Calculated properties

GGA-PBEsol run on Mo2RhAg in Pmmm finished: calculated bandgap energy = 0.0 eV
AM05 run on tetragonal SrAg5Ga in I-4m2 finished: calculated bandgap energy = 0.0 eV
HSE06+D3(BJ) run on 1T-tin(IV) selenide finished: calculated bandgap energy = 1.3 eV [measured: band gap = 1.0 eV (1T layered hexagonal (trigonal), optical absorption)]
HSE run on trigonal CsYHgF6 in P312, [0001] axis strained uniaxially by +2% finished: calculated bandgap energy = 5.4 eV
HSE run on tetragonal Ru6ZnSi in P4/mmm, same cell size and shape as Fe6ZnSi finished: calculated bandgap energy = 0.0 eV
r²SCAN+D3(BJ) run on trigonal V3S5Se in P3m1, same cell size and shape as Mo3S5Se finished: calculated bandgap energy = 0.0 eV
GW (G0W0@r²SCAN) run on Cu2AlBSe4 in I-4, -3% uniaxial strain along [001] finished: calculated bandgap energy = 2.2 eV
GW (G0W0@r²SCAN) run on orthorhombic Rb2TlPO4 in Imm2, same cell size and shape as K2TlPO4 finished: calculated bandgap energy = 5.9 eV
GGA-PBEsol run on monoclinic AgSbS in C2/m, P = 1.5 GPa finished: calculated bandgap energy = 0.0 eV
PBE0-1/3 run on monoclinic GaAlSSe2 in Cc, under biaxial strain of -4.5% in the (001) plane, other dimensions fixed finished: calculated bandgap energy = 4.4 eV
DD-PBE0 run on 6H-SiC in P63mc, +0.8% biaxial strain in the (0001) plane finished: calculated bandgap energy = 2.9 eV [measured: unstrained SiC (6H, P63mc): band gap = 3.0 eV (298 K)]
M06-SX run on AgCu in P63/mmc finished: calculated bandgap energy = 0.0 eV
HISS+SOC run on chalcopyrite MgSnAs2 finished: calculated bandgap energy = 1.6 eV
rVV10 run on monoclinic chlorine monofluoride in P21/c finished: calculated bandgap energy = 1.8 eV
r²SCAN50 run on rhombohedral Ga2CO in R-3m finished: calculated bandgap energy = 2.9 eV
HSE run on rhombohedral Rh4SbAs3Se4 in R3 finished: calculated bandgap energy = 1.3 eV
PBE0 run on trigonal BaFeSO6 in P312 finished: calculated bandgap energy = 3.9 eV
HSE06+D3(BJ) run on orthorhombic gallium(II) telluride in Fmm2 finished: calculated bandgap energy = 0.9 eV [measured: GaTe (layered, C2/m): band gap = 1.66 eV (300 K)]
HSE run on tetragonal In2GaF5 in I4mm, [110] axis strained uniaxially by -1% finished: calculated bandgap energy = 3.3 eV
HSE run on trigonal AlBPSb in P3m1 finished: calculated bandgap energy = 1.3 eV
optB88-vdW run on monoclinic NbWMoS6 in Cm finished: calculated bandgap energy = 0.0 eV
SOGGA run on thortveitite-type indium disilicate, [001] axis strained uniaxially by -2% finished: calculated bandgap energy = 2.8 eV
HSE run on trigonal SnSiC in P-3m1, [1-100] axis strained uniaxially by -1.5% (remark: doubtful) finished: calculated bandgap energy = 0.4 eV
HSE run on trigonal Ti6C in P-31m finished: calculated bandgap energy = 0.0 eV
r²SCAN+D3(BJ) run on SrLi2GeS2Se2 in C2, +2% biaxial strain in the (001) plane finished: calculated bandgap energy = 2.0 eV
DFT-LDA run on orthorhombic GaAlN2 in Pmc21, ε_biax = -3% in the (001) plane finished: calculated bandgap energy = 3.2 eV
GGA-PBEsol run on cubic YZrCu2 in Fm-3m finished: calculated bandgap energy = 0.0 eV
GGA-PBEsol run on Mg2BeZn3Te6 in P3m1 finished: calculated bandgap energy = 1.5 eV
HSE run on tetragonal Ag4CuGaAs in P4/mmm, same cell size and shape as Pd4CuGaAs finished: calculated bandgap energy = 0.0 eV
WC run on hexagonal Nb2BP in P63/mmc finished: calculated bandgap energy = 0.0 eV
HSE run on rhombohedral SbInS3 in R3c finished: calculated bandgap energy = 1.8 eV
HSE run on trigonal Al2BP3 in P3m1, [0001] axis strained uniaxially by +3% finished: calculated bandgap energy = 1.6 eV